At the GW (G0W0@PBE) level, hexagonal BN (biaxial ε$_{∥}$ = -3%, (0001) plane) shows a calculated smallest direct gap of 5.465 eV. In experiments on BN (hexagonal (h-BN), P63/mmc), the smallest direct gap is 6.4 eV (film, 300 K, photocurrent spectroscopy).
At the PET-MAD-S 1.6 (machine-learned potential) level, orthorhombic Sn$_{4}$CuAg$_{11}$ (Pmm2) (biaxial ε$_{∥}$ = -2.4%, (001) plane) shows a volume of 18.2 Å³/atom.
According to DFT (PBE), In2GaAlAs4 (P-42m) has an elastic constant C44 of 38.71 GPa, a Poisson's ratio (Hill average) of 0.253, a Vickers hardness (empirical estimate) of 4.554 GPa, a longitudinal speed of sound in a polycrystal of 4.310 km/s, a transverse speed of sound in a polycrystal of 2.478 km/s and an elastic Debye temperature of 275.0 K.
At the DFT (PBEsol) level, monoclinic GaLiSiO$_{4}$ (C2/m) shows a calculated smallest direct gap of 3.537 eV.
According to r2SCAN+D3(BJ), HfSnTe3S (Pm) has a lattice constant a of 6.624 Å, a lattice constant b of 3.859 Å, a lattice constant c of 7.197 Å, a density of 6.429 g/cm³, a mean distance to the nearest neighbour of 2.719 Å and a β of the conventional cell of 91.15 °.
According to DFT (PBE), tetragonal VTiPb$_{2}$O$_{6}$ (P4/mmm) has a density of states within about 0.2 eV of the Fermi level of 0.215 states/eV per atom, a spin polarisation near the Fermi level of 88.58 % and a largest spin moment on one atom of 0.924 μB.
According to HSEsol, monoclinic Sn$_{2}$GeSi$_{5}$ (Cm) (remark: doubtful: the step to a band edge, which was taken from another method's bands, may not hold here) has a calculated band gap of 0.18 eV.
According to PET-OMAD-S (machine-learned potential), tetragonal RhTi (biaxial ε$_{∥}$ = -2%, (110) plane) has an energy relative to the unstrained cell of 8.006 meV/atom and a mean in-plane stress, positive in tension of -4.497 GPa.
According to DFT (PBE), rhombohedral AlLaSc$_{2}$O$_{6}$ (R3) (9 GPa) has a volume of 11.6 Å³/atom.
According to DFT (PBEsol), a two-dimensional (2D) nanosheet of Ni$_{2}$PClBr$_{2}$ (in-plane uniaxial ε = -1.5%, ⊥ shortest lattice translation) (remark: doubtful) has a work function of 5.52 eV.
At the PET-OMat-S (machine-learned potential) level, Ni3Pd (Pm-3m) (on the lattice of PdPt3) shows a shear modulus (Hill average) of 27.64 GPa, a Young's modulus (Hill average) of 60.78 GPa, an elastic constant C11 of 52.57 GPa, an elastic constant C12 of 11.67 GPa, an elastic constant C44 of 33.81 GPa and a Poisson's ratio (Hill average) of 0.100.
At the DFT (PBEsol) level, orthorhombic Ti$_{2}$TaNbSi$_{4}$ (Pmm2) shows a volume of 14.8 Å³/atom.